Calculated properties

| formula | symmetry | system | method | remark | result | lab value |
|---|---|---|---|---|---|---|
| Ni₁₀SnSb | C2/m | - | PET-OMat-S (machine-learned potential) | - | bulk modulus B 179 GPa | - |
| Li₇O₂Cl₃ | I4/mmm | - | DFT-PBEsol | - | static ε_r 16.6 | - |
| MgZnSe2 | P-4m2 | at 6 GPa | HSE03 | - | volume per atom 22.6 Å³/atom | - |
| CaLaPd₂Sb₂ | P-3m1 | - | DFT-r2SCAN | - | density of states within about 0.2 eV of the Fermi energy 0.385 states/eV per atom; Voigt–Reuss–Hill shear modulus 28.31 GPa; Young's modulus (Voigt–Reuss–Hill average) 74.90 GPa; C11 145.8 GPa; C12 97.42 GPa; C13 36.56 GPa | - |
| La₄NiPt₃Si₄ | C2 | at 1.5 GPa | DFT-r2SCAN | - | volume per atom 21.5 Å³/atom | - |
| L12 Ni₃Ge | Pm-3m | - | DFT-r2SCAN | doubtful; without LO-TO splitting | top zone-centre optical mode 297 cm⁻¹ | - |
| ScCuSnS₃ | Cmc2₁ | - | DFT-HSE06 | - | lattice parameter a 3.813 Å; b 13.05 Å; lattice constant c 9.896 Å; D_calc 4.363 g cm⁻³; mean nearest-neighbor separation 2.407 Å; average bond length from Cu to its 4 closest atoms 2.332 Å | - |
| NaMg₂AlS₄ | I-42m | - | DFT-PBEsol | - | Voigt–Reuss–Hill shear modulus 13.97 GPa; Young's modulus (Voigt–Reuss–Hill average) 38.00 GPa; C11 82.13 GPa; C12 41.53 GPa; C13 44.98 GPa | - |
| GeS2 | P3121 | -1.5% biaxial strain in the (0001) plane | optB88-vdW | - | frequency of the lowest Γ-point optical mode (negative values denote imaginary frequencies) 65.83 cm⁻¹ | - |
| Hf3Si2 | P4/mbm | -1% biaxial strain in the (110) plane | DFT-r2SCAN | - | strain along the (110) plane normal 0.658 % | - |
| WSeS (tungsten sulfoselenide) | P-6m2 | 2 + 2 superlattice | PET-OMAD-S+D3(BJ) (machine-learned potential) | - | volume per atom 17.6 Å³/atom | - |
| SnCl₂ (stannous chloride) | C2/m | +2.4% biaxial strain in the (100) plane | rVV10 | - | volume per atom 27.9 Å³/atom | unstrained SnCl2 (Pnma): volume = 26.49 Å³/atom (diffraction) |
| Au5Ni | P4/mmm | on the lattice of Pt5Ni | HISS | - | theoretical E_gap 0.00 eV | - |
| PbHgSSe | P3m1 | - | TM | - | volume per atom 28.1 Å³/atom | - |
| TiFeCoSi | F-43m | - | RPA@PBEsol | doubtful: it includes the strain energy of another functional's geometry | formation energy -0.54 eV atom⁻¹ | - |
| TiZr₅ | C2/m | - | PET-OMat-S (machine-learned potential) | - | bulk modulus B 84 GPa | - |
| AlGaSe₂ | Cm | - | DFT (LDA) | - | CBM effective mass 0.27 m_0 | - |
| Ga₂MoWO₈F₂ | P-4m2 | - | DFT-r2SCAN | - | CBM effective mass 1.56 m_0 | - |
| Li₃AsSe₃S | Cm | - | DFT-r2SCAN | doubtful | CBM effective mass 0.98 m_0 | - |
| Ca3AlGa2Si2TaO14 | C2 | - | DFT-HSE06 | - | volume per atom 12.2 Å³/atom | - |
| ScAuPtZn | F-43m | - | DFT-r2SCAN | - | formation energy -0.81 eV atom⁻¹ | - |
| AlAsO₄ (aluminum arsenate) | F-43m | - | DFT-HSE06 | - | volume per atom 19.8 Å³/atom | AlAsO4 (P3121): volume = 13.63 Å³/atom (293 K, diffraction) |
| Ta₃Mo₃Sb₂ | R32 | - | DFT-r2SCAN | - | volume per atom 17.3 Å³/atom | - |
| ZnAu₂Al | P4/mmm | - | DFT-r2SCAN | - | density of states within about 0.2 eV of the Fermi energy 0.226 states/eV per atom; mean carrier speed at the Fermi energy 12.47 10⁵ m/s; polarization-averaged intraband plasma energy 8.226 eV; in-plane Drude plasma frequency 8.389 eV; Drude plasma frequency for light polarized along c 7.891 eV; direction-averaged resistivity scaling figure of merit (ρ_0λ) 10.18 10⁻¹⁶ Ω m² | - |